r2SCAN run on LaAg2AlPb (I4mm), 3 + 3 superlattice finished: cell volume per atom = 23.9 Å3/atom
PET-OMat-S (machine-learned potential) run on FeNiZn4Ag2 (P4/mmm) finished: elastic constant C44 = 61.05 GPa, highest Gamma-point phonon wavenumber of the calculated cell = 207.4 cm^-1, νH = 0.330, longitudinal sound velocity vl (polycrystalline) = 4.235 km/s, transverse elastic wave velocity in the polycrystal = 2.132 km/s, Debye temperature derived from elastic moduli = 293.8 K
HSE06 run on IrNiTa2P2 (Pmn21, No. 31), superlattice with 2/2 periodicity finished: calculated bandgap energy = 0.00 eV
PBEsol run on SnPt2GeO2 (Pc, No. 7), superlattice with 1/1 periodicity finished: cell volume per atom = 14.9 Å3/atom
HSE06 run on Al10IrCu (Pmmm, No. 47), superlattice with 1/1 periodicity (remark: doubtful: it includes the strain energy of another functional's geometry) finished: heat of formation = -0.22 eV per atom
PBEsol run on YSiGe (P6/mmm, No. 191), superlattice with 3/3 periodicity finished: calculated bandgap energy = 0.00 eV
r2SCAN run on Bi2NiRhSr (P4/nmm, No. 129) finished: cell volume per atom = 23.3 Å3/atom
r²SCAN+D3(BJ) run on Ni3GeTe2, isolated sheet finished: heat of formation = -0.18 eV per atom
HSE06 run on In2Ga2PN2Sb (C2), 1 + 1 superlattice finished: calculated bandgap energy = 0.51 eV
TPSS run on A15 SnV3 finished: DOS within ~0.4 eV of EF = 1.364 states/eV per atom
HSE06 run on AlSb (P63/mmc) finished: cell volume per atom = 23.1 Å3/atom; vs measured: AlSb (F-43m): volume 28.86 Å³/atom (diffraction)
LDA run on Th2CuAgAs2O2 (P-4m2) finished: spectral reflectance at 589 nm = 47.45 %, index of refraction at 589 nm = 4.447, optical extinction coefficient at a wavelength of 589 nm = 2.044, index of refraction at 193 nm = 2.189, optical extinction coefficient at a wavelength of 193 nm = 1.860
r2SCAN run on Hg2CuBSe2S2 (C2, No. 5), superlattice with 1/1 periodicity finished: cell volume per atom = 20.9 Å3/atom
r2SCAN run on BiAl6SbTe4 (P4/nmm, No. 129), superlattice with 2/2 periodicity finished: cell volume per atom = 24.8 Å3/atom
MACE-MPA-0 (machine-learned potential) run on SnZnAsP (P-4, No. 81), superlattice with 2/2 periodicity finished: heat of formation = -0.19 eV per atom
MACE-MPA-0 (machine-learned potential) run on TiCu2Al (P4/mmm) (remark: doubtful: it relaxed to a cell whose proportions differ from the given one's by over 8%) finished: cell volume per atom = 13.7 Å3/atom; vs measured: TiCu2Al (Fm-3m): volume 13.66 Å³/atom (diffraction)
r2SCAN run on Mo2VNbB4 (Amm2, No. 38) finished: DOS within ~0.4 eV of EF = 0.403 states/eV per atom
r2SCAN run on L12 Co3Ti (remark: doubtful) finished: cell volume per atom = 11.5 Å3/atom; vs measured: volume 11.38 Å³/atom (diffraction)
PBEsol run on FeNb2 (I4/mmm, No. 139) finished: heat of formation = -0.01 eV per atom
PBEsol run on MgSrBa2Se2S2 (Pm, No. 6), superlattice with 1/1 periodicity finished: calculated bandgap energy = 1.70 eV
vdW-DF2 run on NiTe, isolated sheet finished: heat of formation = -0.03 eV per atom
PET-OMat-S+D3(BJ) (machine-learned potential) run on Ga2BeTe4 (I-4, No. 82) finished: cell volume per atom = 27.9 Å3/atom
PBEsol+DMFT run on Ni6SnSb (Fm-3m), 1 + 1 superlattice finished: maximum long-time d-shell magnetic moment in the paramagnetic phase = 0.070 Bohr magnetons, max. d-shell μ_inst = 0.983 Bohr magnetons, quasiparticle mass enhancement = 1.457
SevenNet-l3i5 (machine-learned potential) run on VSb (P6/mmm, No. 191) finished: heat of formation = -0.20 eV per atom